DFT results

formula  symmetry  case  functional  remark  result  expt.
trigonal Al₃PAs₂  P3m1, #156  -  PBEsol on HSE06 bands with spin–orbit coupling  -  directionally averaged electron mobility at room temperature 494.4 cm² V⁻¹ s⁻¹; 300 K electron mobility parallel to the basal plane 497.6 cm² V⁻¹ s⁻¹; μn (∥ c, T = 300 K) 488.1 cm² V⁻¹ s⁻¹; mean electron mobility in the plane of strain at room temperature 497.6 cm² V⁻¹ s⁻¹; electron mobility μ⊥ (perpendicular to the strained plane, T = 300 K) 488.1 cm² V⁻¹ s⁻¹; μh (300 K, directional average) 235.6 cm² V⁻¹ s⁻¹  -
tetragonal barium iridium hydride (Ba₂IrH₅)  I4mm, #107  -  PBEsol on HSE06 bands with spin–orbit coupling  doubtful  directionally averaged electron mobility at room temperature 17.87 cm² V⁻¹ s⁻¹; 300 K electron mobility parallel to the basal plane 17.73 cm² V⁻¹ s⁻¹; μn (∥ c, T = 300 K) 18.16 cm² V⁻¹ s⁻¹  -
alpha-BeO  -  +2.4% uniaxial strain along [1-100]  PBEsol on HSE06 bands with spin–orbit coupling  -  directionally averaged electron mobility at room temperature 454.8 cm² V⁻¹ s⁻¹; electron mobility μe in the loading direction at room temperature 467.8 cm² V⁻¹ s⁻¹; electron mobility μe at room temperature averaged over directions normal to the stress axis 448.4 cm² V⁻¹ s⁻¹  -
GaInN2  Pmn21  -  PBEsol on HSE06 bands with spin–orbit coupling  -  directionally averaged electron mobility at room temperature 2703 cm² V⁻¹ s⁻¹; μh (300 K, directional average) 75.59 cm² V⁻¹ s⁻¹  -
trigonal AlSiCN  P3m1, #156  -2.4% uniaxial strain along [11-20]  PBEsol on HSE06 bands with spin–orbit coupling  -  directionally averaged electron mobility at room temperature 542.0 cm² V⁻¹ s⁻¹; electron mobility μe in the loading direction at room temperature 485.4 cm² V⁻¹ s⁻¹; electron mobility μe at room temperature averaged over directions normal to the stress axis 570.3 cm² V⁻¹ s⁻¹; μh (300 K, directional average) 146.2 cm² V⁻¹ s⁻¹; μh along the stress axis at room temperature 328.4 cm² V⁻¹ s⁻¹  -
tetragonal platinum sulfide (PtS)  P4₂/mmc, #131  +1.5% shear strain between [001] and [100]  PBEsol on HSE06 bands with spin–orbit coupling  -  directionally averaged electron mobility at room temperature 383.9 cm² V⁻¹ s⁻¹  -
BeHgS2  I-42d  -  PBEsol on HSE06 bands with spin–orbit coupling  -  directionally averaged electron mobility at room temperature 156.9 cm² V⁻¹ s⁻¹; 300 K electron mobility parallel to the basal plane 177.6 cm² V⁻¹ s⁻¹; μn (∥ c, T = 300 K) 115.5 cm² V⁻¹ s⁻¹; hole mobility in the ab plane at room temperature 20.68 cm² V⁻¹ s⁻¹  -
orthorhombic ordered Sc₀.₇₅Ga₀.₂₅N  Cmmm, #65  -  PBEsol on HSE06 bands with spin–orbit coupling  -  directionally averaged electron mobility at room temperature 449.7 cm² V⁻¹ s⁻¹; μh (300 K, directional average) 207.6 cm² V⁻¹ s⁻¹  -
cubic tantalum iridium silicide (TaIrSi)  F-43m, #216  -3% uniaxial strain along [111]  PBEsol on HSE06 bands with spin–orbit coupling  -  directionally averaged electron mobility at room temperature 636.2 cm² V⁻¹ s⁻¹; electron mobility μe in the loading direction at room temperature 620.9 cm² V⁻¹ s⁻¹; electron mobility μe at room temperature averaged over directions normal to the stress axis 643.9 cm² V⁻¹ s⁻¹; μh (300 K, directional average) 121.9 cm² V⁻¹ s⁻¹; μh along the stress axis at room temperature 119.6 cm² V⁻¹ s⁻¹; average hole mobility perpendicular to the stress at room temperature 123.1 cm² V⁻¹ s⁻¹  -
delafossite AgAlO₂  R-3m, #166  -  PBEsol on HSE06 bands with spin–orbit coupling  -  directionally averaged electron mobility at room temperature 103.0 cm² V⁻¹ s⁻¹; 300 K electron mobility parallel to the basal plane 61.62 cm² V⁻¹ s⁻¹; μn (∥ c, T = 300 K) 185.8 cm² V⁻¹ s⁻¹; mean electron mobility in the plane of strain at room temperature 61.62 cm² V⁻¹ s⁻¹; electron mobility μ⊥ (perpendicular to the strained plane, T = 300 K) 185.8 cm² V⁻¹ s⁻¹  -
cubic Li-Y-Pt-Pb compound LiYPtPb  F-43m, #216  -  PBEsol on HSE06 bands with spin–orbit coupling  -  directionally averaged electron mobility at room temperature 188.6 cm² V⁻¹ s⁻¹; μh (300 K, directional average) 211.6 cm² V⁻¹ s⁻¹  -
GaAl2BN4  I-4  -  PBEsol on HSE06 bands with spin–orbit coupling  -  directionally averaged electron mobility at room temperature 517.4 cm² V⁻¹ s⁻¹; 300 K electron mobility parallel to the basal plane 577.0 cm² V⁻¹ s⁻¹; μn (∥ c, T = 300 K) 398.3 cm² V⁻¹ s⁻¹; mean electron mobility in the plane of strain at room temperature 577.0 cm² V⁻¹ s⁻¹; electron mobility μ⊥ (perpendicular to the strained plane, T = 300 K) 398.3 cm² V⁻¹ s⁻¹; μh (300 K, directional average) 74.13 cm² V⁻¹ s⁻¹  -
ZnSnP2  P-4m2  +2% biaxial strain in the (001) plane  PBEsol on HSE06 bands with spin–orbit coupling  doubtful  directionally averaged electron mobility at room temperature 1283 cm² V⁻¹ s⁻¹; mean electron mobility in the plane of strain at room temperature 1324 cm² V⁻¹ s⁻¹; electron mobility μ⊥ (perpendicular to the strained plane, T = 300 K) 1202 cm² V⁻¹ s⁻¹; μh (300 K, directional average) 205.0 cm² V⁻¹ s⁻¹; average μh in the strain plane at room temperature 184.4 cm² V⁻¹ s⁻¹; hole mobility perpendicular to the strained plane at room temperature 246.1 cm² V⁻¹ s⁻¹  unstrained ZnSnP2 (I-42d): hole mobility = 55 cm²/(V s) (295 K)
In2SeS  Cm  -2% uniaxial strain along [010]  PBEsol on HSE06 bands with spin–orbit coupling  -  directionally averaged electron mobility at room temperature 154.4 cm² V⁻¹ s⁻¹; electron mobility μe in the loading direction at room temperature 113.1 cm² V⁻¹ s⁻¹; electron mobility μe at room temperature averaged over directions normal to the stress axis 175.1 cm² V⁻¹ s⁻¹; μh (300 K, directional average) 95.20 cm² V⁻¹ s⁻¹; μh along the stress axis at room temperature 76.11 cm² V⁻¹ s⁻¹; average hole mobility perpendicular to the stress at room temperature 104.7 cm² V⁻¹ s⁻¹  -
orthorhombic P  Amm2, #38  -1% biaxial strain in the (001) plane  PBEsol on HSE06 bands with spin–orbit coupling  -  directionally averaged electron mobility at room temperature 173.5 cm² V⁻¹ s⁻¹; mean electron mobility in the plane of strain at room temperature 181.8 cm² V⁻¹ s⁻¹; electron mobility μ⊥ (perpendicular to the strained plane, T = 300 K) 157.0 cm² V⁻¹ s⁻¹; μh (300 K, directional average) 114.7 cm² V⁻¹ s⁻¹; average μh in the strain plane at room temperature 97.20 cm² V⁻¹ s⁻¹; hole mobility perpendicular to the strained plane at room temperature 149.6 cm² V⁻¹ s⁻¹  unstrained P (Cmce): electron mobility = 220 cm²/(V s) (polycrystal, 295 K, Hall mobility, Hall effect), hole mobility = 350 cm²/(V s) (polycrystal, 295 K, Hall mobility, Hall effect)
trigonal Ca₃SSe₂  P-3m1, #164  -  PBEsol on HSE06 bands with spin–orbit coupling  -  directionally averaged electron mobility at room temperature 69.13 cm² V⁻¹ s⁻¹; 300 K electron mobility parallel to the basal plane 69.35 cm² V⁻¹ s⁻¹; μn (∥ c, T = 300 K) 68.69 cm² V⁻¹ s⁻¹; μh (300 K, directional average) 37.48 cm² V⁻¹ s⁻¹; hole mobility in the ab plane at room temperature 43.86 cm² V⁻¹ s⁻¹; out-of-plane (c-axis) hole mobility at room temperature 24.72 cm² V⁻¹ s⁻¹  -
rhombohedral strontium tin sulfide (SrSnS₂)  R-3m, #166  -  PBEsol on HSE06 bands with spin–orbit coupling  -  directionally averaged electron mobility at room temperature 69.06 cm² V⁻¹ s⁻¹; 300 K electron mobility parallel to the basal plane 82.06 cm² V⁻¹ s⁻¹; μn (∥ c, T = 300 K) 43.06 cm² V⁻¹ s⁻¹  -
LiBiS2  R-3m  +0.75% biaxial strain in the (0001) plane  PBEsol on HSE06 bands with spin–orbit coupling  -  directionally averaged electron mobility at room temperature 63.89 cm² V⁻¹ s⁻¹; mean electron mobility in the plane of strain at room temperature 85.93 cm² V⁻¹ s⁻¹; electron mobility μ⊥ (perpendicular to the strained plane, T = 300 K) 19.82 cm² V⁻¹ s⁻¹  -
monoclinic B₄N₃P  Cm, #8  -1.5% biaxial strain in the (001) plane  PBEsol on HSE06 bands with spin–orbit coupling  -  directionally averaged electron mobility at room temperature 499.1 cm² V⁻¹ s⁻¹; mean electron mobility in the plane of strain at room temperature 453.2 cm² V⁻¹ s⁻¹; electron mobility μ⊥ (perpendicular to the strained plane, T = 300 K) 590.8 cm² V⁻¹ s⁻¹; μh (300 K, directional average) 412.7 cm² V⁻¹ s⁻¹; average μh in the strain plane at room temperature 495.2 cm² V⁻¹ s⁻¹; hole mobility perpendicular to the strained plane at room temperature 247.6 cm² V⁻¹ s⁻¹  -
tetragonal scandium aluminum nitride (ScAl₂N₃)  I-4m2, #119  +2% uniaxial strain along [001]  PBEsol on HSE06 bands with spin–orbit coupling  -  directionally averaged electron mobility at room temperature 451.2 cm² V⁻¹ s⁻¹; electron mobility μe in the loading direction at room temperature 416.1 cm² V⁻¹ s⁻¹; electron mobility μe at room temperature averaged over directions normal to the stress axis 468.8 cm² V⁻¹ s⁻¹; μh (300 K, directional average) 43.31 cm² V⁻¹ s⁻¹; μh along the stress axis at room temperature 48.68 cm² V⁻¹ s⁻¹; average hole mobility perpendicular to the stress at room temperature 40.63 cm² V⁻¹ s⁻¹  -
gamma-InSe  -  -1.5% uniaxial strain along [1-100]  PBEsol on HSE06 bands with spin–orbit coupling  -  directionally averaged electron mobility at room temperature 1018 cm² V⁻¹ s⁻¹; electron mobility μe in the loading direction at room temperature 852.0 cm² V⁻¹ s⁻¹; electron mobility μe at room temperature averaged over directions normal to the stress axis 1100 cm² V⁻¹ s⁻¹; μh (300 K, directional average) 113.9 cm² V⁻¹ s⁻¹; μh along the stress axis at room temperature 33.26 cm² V⁻¹ s⁻¹; average hole mobility perpendicular to the stress at room temperature 154.2 cm² V⁻¹ s⁻¹  InSe (R3m): electron mobility = 1390 cm²/(V s) (3.2e+14 carriers per cm³, in the basal plane, 295 K, Hall mobility, Hall effect); unstrained InSe (phase not stated): hole mobility = 5 cm²/(V s)
Sb2S2Te  R-3m  -1.5% biaxial strain in the (0001) plane  PBEsol on HSE06 bands with spin–orbit coupling  -  directionally averaged electron mobility at room temperature 130.3 cm² V⁻¹ s⁻¹; mean electron mobility in the plane of strain at room temperature 179.8 cm² V⁻¹ s⁻¹; electron mobility μ⊥ (perpendicular to the strained plane, T = 300 K) 31.40 cm² V⁻¹ s⁻¹; μh (300 K, directional average) 18.70 cm² V⁻¹ s⁻¹; average μh in the strain plane at room temperature 19.76 cm² V⁻¹ s⁻¹; hole mobility perpendicular to the strained plane at room temperature 16.57 cm² V⁻¹ s⁻¹  -
tetragonal ordered Sc₀.₇₅In₀.₂₅N  I4/mmm, #139  -  PBEsol on HSE06 bands with spin–orbit coupling  -  directionally averaged electron mobility at room temperature 399.5 cm² V⁻¹ s⁻¹; 300 K electron mobility parallel to the basal plane 560.2 cm² V⁻¹ s⁻¹; μn (∥ c, T = 300 K) 78.00 cm² V⁻¹ s⁻¹; electron mobility μe in the loading direction at room temperature 78.00 cm² V⁻¹ s⁻¹; electron mobility μe at room temperature averaged over directions normal to the stress axis 560.2 cm² V⁻¹ s⁻¹; μh (300 K, directional average) 151.9 cm² V⁻¹ s⁻¹  -
tetragonal yttrium scandium indium nitride (Y₂ScInN₄)  P4mm, #99  -2% biaxial strain in the (001) plane  PBEsol on HSE06 bands with spin–orbit coupling  doubtful  directionally averaged electron mobility at room temperature 230.4 cm² V⁻¹ s⁻¹; mean electron mobility in the plane of strain at room temperature 345.2 cm² V⁻¹ s⁻¹; electron mobility μ⊥ (perpendicular to the strained plane, T = 300 K) 0.631 cm² V⁻¹ s⁻¹; μh (300 K, directional average) 98.69 cm² V⁻¹ s⁻¹; average μh in the strain plane at room temperature 145.6 cm² V⁻¹ s⁻¹; hole mobility perpendicular to the strained plane at room temperature 4.930 cm² V⁻¹ s⁻¹  -
rhombohedral ordered In₀.₅Al₀.₅N  R-3m, #166  +1.6% biaxial strain in the (11-20) plane  PBEsol on HSE06 bands with spin–orbit coupling  -  directionally averaged electron mobility at room temperature 1105 cm² V⁻¹ s⁻¹; mean electron mobility in the plane of strain at room temperature 1149 cm² V⁻¹ s⁻¹; electron mobility μ⊥ (perpendicular to the strained plane, T = 300 K) 1016 cm² V⁻¹ s⁻¹; μh (300 K, directional average) 48.58 cm² V⁻¹ s⁻¹; average μh in the strain plane at room temperature 52.04 cm² V⁻¹ s⁻¹; hole mobility perpendicular to the strained plane at room temperature 41.67 cm² V⁻¹ s⁻¹  -
SrCaS2  R-3m  +1% biaxial strain in the (10-10) plane  PBEsol on HSE06 bands with spin–orbit coupling  -  directionally averaged electron mobility at room temperature 57.55 cm² V⁻¹ s⁻¹; mean electron mobility in the plane of strain at room temperature 57.57 cm² V⁻¹ s⁻¹; electron mobility μ⊥ (perpendicular to the strained plane, T = 300 K) 57.49 cm² V⁻¹ s⁻¹  -
Ga2AlNP2  I-4m2  -  PBEsol on HSE06 bands with spin–orbit coupling  -  directionally averaged electron mobility at room temperature 828.8 cm² V⁻¹ s⁻¹; 300 K electron mobility parallel to the basal plane 773.5 cm² V⁻¹ s⁻¹; μn (∥ c, T = 300 K) 939.5 cm² V⁻¹ s⁻¹; mean electron mobility in the plane of strain at room temperature 773.5 cm² V⁻¹ s⁻¹; electron mobility μ⊥ (perpendicular to the strained plane, T = 300 K) 939.5 cm² V⁻¹ s⁻¹; μh (300 K, directional average) 129.3 cm² V⁻¹ s⁻¹  -
2H-SnS2  P-3m1  +4.5% shear strain between [11-20] and [1-100]  PBEsol on HSE06 bands with spin–orbit coupling  -  directionally averaged electron mobility at room temperature 77.92 cm² V⁻¹ s⁻¹  unstrained SnS2 (P-3m1): electron mobility = 50 cm²/(V s) (single crystal)
trigonal ordered Hf₀.₅Ti₀.₅S₂  P-3m1, #164  -  PBEsol on HSE06 bands with spin–orbit coupling  -  directionally averaged electron mobility at room temperature 18.78 cm² V⁻¹ s⁻¹; 300 K electron mobility parallel to the basal plane 24.97 cm² V⁻¹ s⁻¹; μn (∥ c, T = 300 K) 6.412 cm² V⁻¹ s⁻¹; mean electron mobility in the plane of strain at room temperature 24.97 cm² V⁻¹ s⁻¹; electron mobility μ⊥ (perpendicular to the strained plane, T = 300 K) 6.412 cm² V⁻¹ s⁻¹; μh (300 K, directional average) 38.09 cm² V⁻¹ s⁻¹  -
tetragonal ordered Mg₀.₅Cd₀.₅Te  P-4m2, #115  -  PBEsol on HSE06 bands with spin–orbit coupling  doubtful  directionally averaged electron mobility at room temperature 554.6 cm² V⁻¹ s⁻¹; 300 K electron mobility parallel to the basal plane 562.4 cm² V⁻¹ s⁻¹; μn (∥ c, T = 300 K) 539.1 cm² V⁻¹ s⁻¹; mean electron mobility in the plane of strain at room temperature 562.4 cm² V⁻¹ s⁻¹; electron mobility μ⊥ (perpendicular to the strained plane, T = 300 K) 539.1 cm² V⁻¹ s⁻¹; μh (300 K, directional average) 49.00 cm² V⁻¹ s⁻¹  -
trigonal InAlPAs  P3m1, #156  -3% uniaxial strain along [1-100]  PBEsol on HSE06 bands with spin–orbit coupling  -  directionally averaged electron mobility at room temperature 257.6 cm² V⁻¹ s⁻¹; electron mobility μe at room temperature averaged over directions normal to the stress axis 328.3 cm² V⁻¹ s⁻¹; μh (300 K, directional average) 280.1 cm² V⁻¹ s⁻¹; μh along the stress axis at room temperature 568.5 cm² V⁻¹ s⁻¹; average hole mobility perpendicular to the stress at room temperature 136.0 cm² V⁻¹ s⁻¹  -
NiAs-type MgSe  -  +2% biaxial strain in the (0001) plane  PBEsol on HSE06 bands with spin–orbit coupling  -  directionally averaged electron mobility at room temperature 380.9 cm² V⁻¹ s⁻¹; mean electron mobility in the plane of strain at room temperature 403.6 cm² V⁻¹ s⁻¹; electron mobility μ⊥ (perpendicular to the strained plane, T = 300 K) 335.3 cm² V⁻¹ s⁻¹; μh (300 K, directional average) 30.35 cm² V⁻¹ s⁻¹; average μh in the strain plane at room temperature 14.30 cm² V⁻¹ s⁻¹; hole mobility perpendicular to the strained plane at room temperature 62.45 cm² V⁻¹ s⁻¹  -